DFT results

Formula, Symmetry, Theory, Result, expt.
MnInCrS4, Imma, r²SCAN, manganese 3d occupation number per atom 5.3; DOS-weighted average of E − E_VBM over occupied Mn 3d states -2.58 eV; indium 5s occupation number per atom 0.9; DOS-weighted average of E − E_VBM over occupied In 5s states -6.33 eV; indium 5p occupation number per atom 1.6; chromium 3d occupation number per atom 4.6, -
TiPtSr2O6, "I4/m, no. 87", r²SCAN, density ρ 7.06 g/cm^3, -
Al4FeSc, "Pmma, no. 51", r²SCAN, closest Fe–Al contact distance 2.30 Å; closest Sc–Fe contact distance 2.71 Å, -
K6VBr8, Fm-3m, r2SCAN+U+rVV10, DOS effective mass m_d* of the conduction band 1.9 m₀; effective density of states in the conduction band at room temperature 6.7e+19 cm^-3; separation between the lowest conduction band and the next one of the same spin 0.20 eV; energy distance to the bottom of the conduction band of opposite spin 0.22 eV; hole effective mass 28 m₀; valence-band density-of-states effective mass 17 m₀, -
Y4IrAl3, Pmm2, r²SCAN, net spin magnetisation including spin-orbit coupling 0.38 μB per formula unit, -
astrakhanite (Na2Mg(SO4)2·4H2O), -, r²SCAN, average volume per atom 9.8 Å3/atom, volume = 9.98 Å³/atom (diffraction)
Ta2Ru5Si, Pbam, r²SCAN, modulus of elasticity in shear 133 GPa; Young's modulus 345 GPa; Poisson coefficient 0.30; density ρ 13 g/cm^3; incompressibility K 288 GPa; A^U 0.51, -
BiAg2Sr2Sb, "P-6m2, no. 187", r2SCAN+rVV10, bulk-to-shear modulus ratio 1.57; v_l 3.52 km/s; shear wave velocity 2.06 km/s; average speed of sound 2.29 km/s; Debye temperature T_D 222 K; glass limit of κ_lat 0.45 W m-1 K-1, -
MoBi14O24, "P1, no. 1", r²SCAN, DOS effective mass m_d* of the conduction band 1.7 m₀; effective density of states in the conduction band at room temperature 5.6e+19 cm^-3; ΔE to next CB 0.13 eV; hole effective mass 6.0 m₀; valence-band density-of-states effective mass 6.6 m₀; VB effective density of states at room temperature 4.2e+20 cm^-3, -
MoY3Na3O8, "C2/m, no. 12", r2SCAN+U, DOS effective mass m_d* of the conduction band 4.7 m₀; effective density of states in the conduction band at room temperature 2.6e+20 cm^-3; separation between the lowest conduction band and the next one of the same spin 0.96 eV; valence-band density-of-states effective mass 18 m₀; VB effective density of states at room temperature 2e+21 cm^-3; VB1–VB2 splitting in the spin channel of the VBM 0.07 eV, -
RuNiCr, "P21/m, no. 11", r²SCAN, total magnetic moment per atom 0.00 μB/atom, -
AmCr2NaO8, "I-4m2, no. 119", r2SCAN shifted to the HSE06 gap, RI at 589 nm (polarization ⊥ c) 2.28; refractive index at 589 nm for light polarized along c 2.41, -